AlIn3N2PAs [Pm, #6] was studied in HSE06, where its volume per atom equals 19.1 Å^3/atom.
Within mBEEF, thortveitite (scandium disilicate) [C2/m, #12] (biaxially strained by +3% in the (100) plane) is found to have a volume per atom of 12.1 Å^3/atom. In experiments on unstrained Sc2Si2O7 (C2/m), the volume is 11.47 Å³/atom (diffraction).
TaAl [P-6m2] was studied in HSE12s+SOC, where its electronic DOS in a window of about ±0.2 eV centered on the Fermi energy equals 0.333 states/eV per atom and its mean Fermi speed equals 6.805 10⁵ m/s.
YHfAl intermetallic [P4/nmm, #129] was studied in PBEsol, where its lowest zone-centre optic mode frequency (negative when imaginary) equals 69.08 cm^-1, its ab-plane electron-phonon resistivity at room temperature equals 76.03 micro-ohm cm, its phonon-limited resistivity along the c axis at room temperature equals 88.30 micro-ohm cm, its electron-phonon interaction constant lambda equals 0.479 and its electron mean free path at room temperature equals 2.661 nm.